Computed values

orthorhombic CoMnCTe in #31 was studied in optB86b-vdW (remark: doubtful: it includes the strain energy of another functional's geometry), where its ΔE_f equals 0.21 eV atom⁻¹.
Measurements on Sr2SnO4 (I4/mmm) at ambient pressure find a bulk modulus of 122 GPa (powder, synchrotron XRD in a diamond anvil cell). K2NiF4-type Sr₂SnO₄ in #139 (at 4 GPa) was studied in PET-OMat-S (machine-learned potential), where its bulk modulus equals 130 GPa.
tetragonal Li₂PbNP in #123 was studied in RPBE, where its bulk modulus equals 57 GPa.
Within PET-OMat-S (machine-learned potential), tetragonal CaLiBi in #129 is found to have a min. optical phonon freq. at Γ (imag. as negative) of 55.72 cm^-1.